First-principles data

With DFT (PBE), we obtain for ordered Mg₀.₅Zn₀.₅O (space group P3m1) (+2.4% equibiaxial strain in (0001)) an ε(0) of 8. Calculations on Mn₆PtAl₂ (space group P6̄2m) (15 GPa) with SCAN (remark: doubtful) yield a D(E) averaged from about 0.2 eV below to about 0.2 eV above EF of 0.988 states/eV per atom. With SevenNet-0 (machine-learned potential), we obtain for LiNbS2 (space group P3m1) a formation enthalpy of -1.1 eV atom⁻¹. Calculations on BAlPSb (space group Pmm2) with PET-MAD-S 1.6 (machine-learned potential) yield a volume of 19 Å3/atom. With DFT (PBE), we obtain for Cr₄CN₃ (space group Pm3̄m) (remark: not the ground state; doubtful) a volume of 9 Å3/atom. With r2SCAN meta-GGA, we obtain for Ba4MnCoO6 (space group Cc) a total magnetic moment per atom of 0.2 μB/atom. Calculations on tetragonal WSi2 (space group I4/mmm) (-1.5% biaxial strain in the (100) plane) with revPBE (remark: without LO-TO splitting) yield a highest phonon wavenumber at q = 0 (without LO–TO splitting) of 466 1/cm. In experiments on WSi2 (I4/mmm), the highest zone-centre phonon is 450 cm⁻¹ (film, Raman scattering). With MACE-MPA-0 (machine-learned potential), we obtain for MnWPAs (space group P3m1) (remark: not the ground state) a compression modulus of 171 GPa. With DFT (PBE), we obtain for zinc-blende silicon carbide (+0.75% equibiaxial strain in (110)) a density of 3.130 g/cc, an average distance from each atom to its closest neighbor of 1.901 angstrom, a d_min(C–first shell) of 1.901 angstrom, a longest C–neighbour distance in the first coordination sphere of 1.908 angstrom and a (110) out-of-plane strain of -0.201 %. When unstrained SiC (β, F-43m) is measured, the density is 3.2 g/cm³ (powder). Calculations on Al₃PAsSb (space group P3m1) with DFT (PBE) yield a minimum optical phonon frequency ω_min at the Γ point (imaginary modes negative) of 54.81 1/cm. Calculations on MnFeO2 (space group I41/amd) with DFT (PBEsol) yield a formation enthalpy of -1.2 eV atom⁻¹. With r2SCAN meta-GGA, we obtain for TiNbSi₂ (space group Immm) (under uniaxial strain of -2.4% in the [010] direction) a D(E) averaged from about 0.2 eV below to about 0.2 eV above EF of 0.478 states/eV per atom and an average vF of 5.602 10⁵ m/s.